First-principles data

monoclinic LaTi$_2$SbO$_6$ in #8 | SCAN | electronic density of states near the Fermi level (within about 0.2 eV): 0.110 states/eV per atom
Mg3Mn18Sn7 in R3 | PBE | heat of formation: 0.29 eV/atom
tetragonal Li$_2$PbNAs in #123, +1% (001) biaxial strain, out-of-plane dimension fixed | LDA | electronic density of states near the Fermi level (within about 0.2 eV): 0.519 states/eV per atom | elastic strain energy: 1.716 meV atom⁻¹ | mean in-plane normal stress in the tension-positive convention: 1.718 GPa
orthorhombic Nb$_2$CN in #44, ε$_{biax}$ = +1.5% in the (010) plane | r2SCAN | electronic density of states near the Fermi level (within about 0.2 eV): 0.533 states/eV per atom | average Fermi velocity: 3.393 10⁵ m/s | elastic strain energy: 10.37 meV atom⁻¹ | mean in-plane normal stress in the tension-positive convention: 9.663 GPa
elpasolite (dipotassium sodium hexafluoroaluminate), ε$_{biax}$ = -0.75% in the (111) plane | MACE-MPA-0+D3(BJ) (machine-learned potential) | elastic strain energy: 0.442 meV atom⁻¹ | mean in-plane normal stress in the tension-positive convention: -0.711 GPa
cubic stannous oxide in #216 | LDA | heat of formation: -1.02 eV/atom [experimental value: SnO (tetragonal, P4/nmm): formation enthalpy = -286 kJ/mol, or -1.48 eV/atom]
monoclinic Cd$_3$Al$_2$SnO$_8$ in #8 | r2SCAN+D3(BJ) | conduction-band effective mass: 0.27 m_e
orthorhombic KScHf$_2$O$_6$ in #38, external pressure of 15 GPa | PBE | calculated band-gap energy: 3.54 eV
cubic Ba$_2$NdPaO$_6$ in #225 | MACE-MPA-0 (machine-learned potential) | heat of formation: -3.40 eV/atom
rhombohedral NaHNb$_2$O$_6$ in #146 | PBEsol | V/N: 11.8 Å³/atom
monoclinic MnFeCo$_2$ in #10, ε$_{biax}$ = +1.2% in the (010) plane | MEAM (force field) | elastic strain energy: 3.273 meV atom⁻¹ | mean in-plane normal stress in the tension-positive convention: 3.746 GPa
chalcopyrite magnesium silicon arsenide | HSE06@PBE | calculated band-gap energy: 1.75 eV [experimental value: band gap = 1.83 eV]
orthorhombic CoCu$_3$ in #25 | PBEsol | V/N: 11.1 Å³/atom
rhombohedral Cd$_2$AsI in #166 | PET-MAD-S 1.6 (machine-learned potential) | V/N: 26.9 Å³/atom
chalcopyrite silver aluminum diselenide, ε$_{biax}$ = -1.5% in the (100) plane | PBE (remark: without LO-TO splitting) | ω$_{max}$(Γ): 349 cm-1
orthorhombic Fe$_2$Co$_3$PtNi$_2$ in #47, ε$_{biax}$ = -1% in the (001) plane | PBEsol | cell length a: 3.548 Å | b: 3.562 Å | cell parameter along the c axis: 7.079 Å | calculated density: 11.15 g cm⁻³ | mean nearest-neighbor separation: 2.465 Å | shortest Ni nearest-neighbour distance: 2.464 Å
alpha-niobium subcarbide in #62, ε$_{biax}$ = +2.25% in the (001) plane | PBEsol | calculated band-gap energy: 0.00 eV [experimental value: unstrained NbC0.5 (alloy, orthorhombic): band gap = 0 eV (a metal, no gap)]
rhombohedral nickel orthotellurate in #146, AFM, alternating (10$\bar{1}$0) planes | HSE06 | calculated band-gap energy: 2.97 eV [experimental value: Ni3TeO6 (R3): optical gap = 2.6 eV (roughly, the onset of strong interband transitions, at 4.2 and 300 K, from optical transmittance, on a single crystal)]
hexagonal PbHgSe$_2$ in #187 | rev-vdW-DF2 (remark: doubtful) | electronic density of states near the Fermi level (within about 0.2 eV): 0.176 states/eV per atom
monoclinic PbCd$_5$S$_2$Se$_4$ in #8, under uniaxial strain of -1.5% in the [010] direction | PBEsol | V/N: 28.4 Å³/atom
orthorhombic CuFeBr$_4$ in #65 | PBEsol | V/N: 24.0 Å³/atom
tetragonal PtGe$_3$Se$_3$Te in #123 | PBEsol | cell length a: 5.535 Å | cell parameter along the c axis: 5.451 Å | calculated density: 7.730 g cm⁻³ | mean nearest-neighbor separation: 2.726 Å
orthorhombic RbNiHfF$_7$ in #63 | PBE+U | heat of formation: -3.44 eV/atom
cubic KSn$_2$ in #227 | r2SCAN (remark: doubtful) | electronic density of states near the Fermi level (within about 0.2 eV): 0.891 states/eV per atom
Ge2SSe in Pmn21, at 1.5 GPa | HSE06 | calculated band-gap energy: 1.37 eV [experimental value: Ge2SSe (alloy, Pnma) at ambient pressure: band gap = 1.28 eV (optical absorption)]
cubic CaFe$_4$Sb$_{12}$ in #204 | r2SCAN | electronic density of states near the Fermi level (within about 0.4 eV): 0.365 states/eV per atom | spin polarisation near the Fermi level: -82.46 % | largest local magnetic moment (spin contribution): 0.796 μ_B
Cd$_3$GeSSe$_2$Te, two-dimensional crystal | PBE | electronic density of states near the Fermi level (within about 0.2 eV): 0.196 states/eV per atom
trigonal HfSn$_3$S$_7$Se in #156, same cell size and shape as TiSn$_3$S$_7$Se | LDA | calculated minimum direct band gap: 1.140 eV
Ta5Hf3C8 in R-3m | r2SCAN | V/N: 11.6 Å³/atom
alpha-iron, under uniaxial strain of -2.4% in the [001] direction | PBEsol | electronic density of states near the Fermi level (within about 0.2 eV): 0.956 states/eV per atom | average Fermi velocity: 4.174 10⁵ m/s | spin polarisation near the Fermi level: 43.44 % | largest local magnetic moment (spin contribution): 2.074 μ_B | elastic strain energy: 5.069 meV atom⁻¹ | uniaxial tensile stress (negative in compression): -5.869 GPa [experimental value: unstrained Fe (bcc, Im-3m): ordered moment = 2.22 μB (for Fe, polarised neutron diffraction)]
NiGa2O4 in R3m, +0.75% uniaxial strain along [0001] | PBE | net magnetization: 0.00 μB/atom
Ag2CoAl in P4/mmm, at 6 GPa | r2SCAN (remark: doubtful) | electronic density of states near the Fermi level (within about 0.2 eV): 0.537 states/eV per atom